Within PBE+D3(BJ), the rhombohedral ordered Cd₀.₅Zn₀.₅O(11-20) surface [R3m] (6.9 Å film) is found to have an E_vac − E_VBM of 5.80 eV.
Within HSE06@PBE, a (001)-cut slab of HfO₂ (about 10 Å thick, with Se for the outermost O) is found to have an E_vac − E_VBM of 6.80 eV.
Within PBE, the tetragonal ZrO₂(100) surface [P4₂/nmc] (5.4 Å film) is found to have an E_vac − E_VBM of 4.91 eV.
Within PBE, a two-dimensional (2D) nanosheet of trigonal PtS₂ [P-3m1] (2 layers) is found to have an E_vac − E_VBM of 5.52 eV.
Within PBE+D3(BJ), a sheet of 3R-WS2 [R3m] (2 layers) (remark: doubtful) is found to have an E_vac − E_VBM of 5.19 eV. As measured, WS2 (R3m) has an ionisation energy of 5.74 eV (film, 1 layer).
A (100)-cut slab of Y₂O₃ (about 11 Å thick, with Se for the outermost O) was studied in r²SCAN, where its E_vac − E_VBM equals 4.88 eV.
Within PBEsol, the (100) surface of SnSiO4 [Pmn21] (4.4 Å film) is found to have an E_vac − E_VBM of 6.88 eV.
Within revTPSS, a two-dimensional (2D) nanosheet of rhombohedral ordered In₀.₅Ga₀.₅Se [R3m] (2 layers) (remark: doubtful) is found to have an E_vac − E_VBM of 5.41 eV.
Within PBE, the (11-20) surface of BaSrO2 [R-3m] (9.6 Å film) is found to have an E_vac − E_VBM of 2.79 eV.
A two-dimensional (2D) nanosheet of monoclinic Sn₂ZrS₆ [C2/m] (2 layers) was studied in PBE+D3(BJ), where its E_vac − E_VBM equals 6.56 eV.
The (100) surface of In5P2As2Sb [I-4m2] (6.4 Å film) was studied in revTPSS, where its E_vac − E_VBM equals 4.68 eV.
the rhombohedral Al₃Ga₂PSb₄(11-20) surface [R3m] (4.2 Å film) was studied in PBEsol, where its E_vac − E_VBM equals 5.14 eV.